When the (001) surface plane of ZrHfO4 in P2_1, no. 4 (10.4 Å film) is calculated with HSE06@PBE, the theoretical minimum vertical band gap is 4.519 eV.

When Ni3Co4VSi4 in Pm, no. 6 is calculated with LDA, the N(E) within ~0.4 eV of EF is 0.818 states/eV per atom.

As measured, Ni0.5Pt0.5 (alloy, Fm-3m) has a saturation moment per atom of 0.22 μB (average moment per atom). We ran PBEsol on L10 PtNi and found that its net magnetic moment μ is 0.48 Bohr magnetons per atom.

When a sheet of Ge2AsP in Cm (2 layers) is calculated with PBE0@PBE, the theoretical minimum vertical band gap is 2.086 eV.

We ran PBEsol on the (010) surface plane of Co4SiGe in P2_1/m, no. 11 (7.4 Å film) and found that its theoretical VBM–CBM gap is 0.00 eV.

We ran PBEsol on VSiC2 in R3m, no. 160 and found that its theoretical VBM–CBM gap is 0.00 eV.

We ran PBE on the (10-10) surface plane of Ti2ZrN3 in P-3m1, no. 164 (8.0 Å film) and found that its γ_surf is 2.52 J/m2.

We ran WC on the (010) surface plane of AlGaSb2 in Cm, no. 8 (5.6 Å film) (remark: doubtful: it includes the strain energy of another functional's geometry) and found that its γ_surf is 0.33 J/m2.

When TiBi2MgS6 in R3, no. 146 is calculated with PBEsol, the cell parameter a is 6.689 Å and the lattice parameter c is 17.13 Å.

We ran PBEsol on the neutral V_Sb defect (5-fold site) in Zr2CuSb3 in P-4m2, no. 115 (24-atom cell) and found that its average outward relaxation of the first-neighbor shell around the defect is 0.031 Å and its greatest distance moved by any host atom is 0.084 Å.

When a (010) film of ScInN2 (about 8 Å thick ({110} on the underlying cubic axes), with Y for the outermost Sc) is calculated with r²SCAN, the CBM depth below vacuum is 3.48 eV.

We ran PET-MAD-S 1.6 (machine-learned potential) on MoW in Cmmm, no. 65 and found that its V/N is 15.9 Å^3/atom.